| compound | space group | case | observed | functional | remark | highest zone-center phonon frequency [cm-1] |
|---|---|---|---|---|---|---|
| tetragonal CoFeSi₂Sr | I4̄m2, tetragonal | (001) in-plane biaxial strain of +1.5% | - | DFT (PBEsol) | without LO-TO splitting | 405 |
| CaO | P63/mmc | - | CaO (Fm-3m): highest zone-centre phonon = 311 cm⁻¹ | DFT-LDA | without LO-TO splitting | 538 |
| trigonal ordered Mg₀.₂₅Hg₀.₇₅S | P3m1, trigonal | - | - | HSE06 hybrid DFT | without LO-TO splitting | 350 |
| orthorhombic AgAsO₄Sr | Cmcm, orthorhombic | - | - | MACE-MPA-0+D3(BJ) (machine-learned potential) | without LO-TO splitting | 790 |
| NbS2 | P63/mmc | - | NbS2 (3-layer polytype, R3m): highest zone-centre phonon = 450 cm⁻¹ (Raman spectroscopy) | DFT-LDA | without LO-TO splitting | 419 |
| monoclinic BiLaNa₂S₃Te | Pm, monoclinic | under uniaxial strain of +0.5% in the [001] direction | - | DFT (PBEsol) | without LO-TO splitting | 243 |
| MoWGe4 | Cmmm | at 3 GPa | - | DFT (PBEsol) | without LO-TO splitting | 277 |
| Si2CN4 | Aea2 | +2.25% shear strain between [001] and [100] | - | r2SCAN meta-GGA | without LO-TO splitting | 2336 |
| monoclinic Cl₂Cs₂F₄Ti | C2/m, monoclinic | under 2 GPa | - | HISS | without LO-TO splitting | 605 |
| tetragonal IrRuSc₂ | P4/mmm, tetragonal | - | - | HSE06 hybrid DFT | without LO-TO splitting | 346 |
| trigonal Re₃S₆Te₂W | P3m1, trigonal | - | - | r2SCAN+rVV10 | without LO-TO splitting | 407 |
| orthorhombic ordered CdS₀.₅Se₀.₂₅Te₀.₂₅ | Amm2, orthorhombic | - | - | vdW-DF-C09 | without LO-TO splitting | 281 |